zinc-blende magnesium selenide (F-43m)
functional: Meep, on r2SCAN with the gap of HSE06
wire-grid extinction ratio at 193 nm: 29.7 dB
wire-grid transmittance at 193 nm: 27 %

Na3HgBi (R3m)
functional: r2SCAN+rVV10
formation energy: -0.35 eV per atom

Ho2Mg (Cmcm)
functional: r2SCAN+rVV10, from the optical spectrum
plasma energy of the free electrons: 2.81 eV

Ti2Te (C2/m)
functional: r²SCAN
density: 5.97 g/cm³
energy above competing phases: 33 meV/atom
cohesive energy: 4.44 eV/atom
states at Fermi level: 0.62 per eV per atom

Ir<sub>3</sub>Si(0 0 1) surface (I4/mcm)
functional: r²SCAN
surface energy: 2.79 J/m²

lithium borocarbide (P6<sub>3</sub>/mmc)
functional: first-order quasi-harmonic phonons in HSE06 (with r2SCAN's k-mesh correction)
volume at 300 K with vibrations by HSE06: 7.68 Å³ per atom
share of the positive part of the expansion at 300 K that modes with a negative Grüneisen parameter cancel, by HSE06: 0.00 %

Y<sub>4</sub>Sb<sub>3</sub>S (R-3m), start: r²SCAN
functional: G0W0 from r2SCAN
lifetime of electrons at 2 eV by G0W0: 6.2 fs
inelastic mean free path of electrons at 2 eV by G0W0: 2.7 nm
lifetime of holes at 2 eV by G0W0: 12.9 fs
inelastic mean free path of holes at 2 eV by G0W0: 3.9 nm
inelastic mean free path of electrons at 5 eV by G0W0: 1.0 nm

La<sub>3</sub>TeS<sub>2</sub>(10-12) surface (P-3m1)
functional: r2SCAN+rVV10
work function: 2.44 eV

orthorhombic distrontium silicide (Pnma)
functional: r²SCAN
formation energy: -0.46 eV per atom
measured: formation enthalpy = -119.1 kJ/mol, or -0.4115 eV/atom (powder, 298 K, Knudsen effusion mass spectrometry and weight loss)

magnesium cyanamide (R-3m)
functional: r²SCAN
theoretical Kane energy of the transition across the least direct gap: 0.00 eV

ZrTiCo(2 0 1) surface (Pnma), spin-restricted
functional: r²SCAN
surface energy: 2.09 J/m²

strontium yttrium niobate (P2<sub>1</sub>/c)
functional: r²SCAN
highest vibration at Γ, without the longitudinal shift: 780 cm⁻¹
strongest Raman line between 700 and 1400 cm⁻¹: 780 cm⁻¹
scattering efficiency of the strongest Raman line between 700 and 1400 cm⁻¹: 95.2 10⁻⁹ per cm and steradian
share of the strongest Raman line between 700 and 1400 cm⁻¹ in the spectrum's area: 29 %
scattering efficiency of all the Raman lines between 700 and 1400 cm⁻¹, longitudinal ones aside: 95.2 10⁻⁹ per cm and steradian

Ba<sub>2</sub>Mo<sub>3</sub>O<sub>10</sub> (C2/m)
functional: r2SCAN+U
formation energy: -2.45 eV per atom

Ti<sub>4</sub>VN<sub>4</sub> (I4/m)
functional: r2SCAN, from the Fermi surface
mean plasma frequency: 3.51 eV

Y<sub>3</sub>In<sub>5</sub>O<sub>12</sub> (Ia-3d)
functional: r2SCANh
static dielectric constant: 16.3

TlAlSiO<sub>4</sub> (Pnma)
functional: r²SCAN
Young's modulus: 86 GPa